Simulation summary

compound, symmetry, case, theory, remark, result, experiment
tetragonal Ta3NbW2Zn2, #107, -, PET-OMat-S (machine-learned potential), -, formation energy -0.01 eV/atom, -
tetragonal Hf5BN4, #87, -, PET-OMAD-S (machine-learned potential), without LO-TO splitting, highest zone-center phonon frequency 671 cm-1, -
Ca2HgF6, Immm, "+2.4% biaxial strain in the (001) plane, other dimensions held", r²SCAN, -, mean distance to the nearest neighbour 2.389 Å; shortest distance from F to its first shell of neighbours 2.383 Å; longest distance from F to its first shell of neighbours 2.871 Å, -
tetragonal Mg2YSi2, #123, -1.6% biaxial strain parallel to (001), HSEsol, -, volume 19.2 Å³/atom, -
rhombohedral In5Al2As5Sb2, #160, -, PET-MAD-S 1.6 (machine-learned potential), without LO-TO splitting, highest zone-center phonon frequency 363 cm-1, -
rhombohedral La4Mg3Ga, #166, at p = 3 GPa, HSE06, -, density of states within about 0.2 eV of the Fermi level 0.808 states/eV per atom, -
orthorhombic RuAl, #59, -, PBEsol, -, volume 13.7 Å³/atom, RuAl (Pm-3m): volume 13.39 Å³/atom (diffraction)
tetragonal Mg2SiGeAs4, #82, -, HSE06, -, calculated band gap 1.85 eV, -
rhombohedral ordered Ge0.5Si3.5C, #160, at p = 2 GPa, GFN1-xTB (tight binding), -, volume 17.6 Å³/atom, -
orthorhombic Ta7Mo, #65, -, PET-OMat-S (machine-learned potential), -, volume 17.9 Å³/atom, -
ZrNbSi2Sb2, P4mm, -, HSE06, -, density of states within about 0.2 eV of the Fermi level 0.226 states/eV per atom; shear modulus (Hill average) 103.2 GPa; Young's modulus (Hill average) 245.9 GPa; elastic constant C11 233.7 GPa; elastic constant C12 74.38 GPa; elastic constant C13 78.88 GPa, -
trigonal Ge3C, #164, using the Si3C cell parameters, PBEsol, without LO-TO splitting, highest zone-center phonon frequency 723 cm-1, -